monoclinic P2S3 (#13)
functional: r2SCAN+rVV10
bulk modulus: 20 GPa

rhombohedral AsP (#160)
functional: r2SCAN+D4
bulk modulus: 52 GPa

Zr3GeO8 (I-42m)
functional: DFT-r2SCAN
bulk modulus: 218 GPa

rhombohedral NiO3Ra (#166)
functional: DFT-r2SCAN
bulk modulus: 107 GPa

orthorhombic As2Be8EuP4 (#71)
functional: r2SCAN+rVV10
bulk modulus: 86 GPa

BiAl2S4 (P4/nnc)
functional: DFT-r2SCAN
bulk modulus: 25 GPa

orthorhombic CMo2
functional: DFT-r2SCAN
bulk modulus: 308 GPa
measured: bulk modulus 307 GPa (by high-pressure x-ray diffraction)

AlCH (P4/nmm)
functional: r2SCAN+rVV10
bulk modulus: 48 GPa

monoclinic FeRuSi2 (#4)
functional: DFT-r2SCAN
bulk modulus: 202 GPa

trigonal BaLa4O13Si3 (#147)
functional: DFT-r2SCAN
bulk modulus: 121 GPa

Y3Se4 (Cmmm)
functional: r2SCAN+rVV10
bulk modulus: 60 GPa

cubic AlSb (#205)
functional: r2SCAN+rVV10
bulk modulus: 56 GPa
measured: AlSb (zincblende, F-43m): bulk modulus 58.2 GPa